We ran EAM (force field) on Fe4PtNi5 [P2/m] (-3% isotropic strain within the (100) plane) and found that its volume is 10.9 Å³/atom.

We ran LDA on In3PAs2 [P3m1] and found that its volume is 26.6 Å³/atom.

We ran CHGNet 0.3.0 (machine-learned potential) on thortveitite (Sc2Si2O7) and found that its volume is 11.8 Å³/atom. As measured, it has a volume of 11.47 Å³/atom (diffraction).

When stannite-type Cu2FeSnSe4 is calculated with GGA-PBEsol, the volume is 22.2 Å³/atom.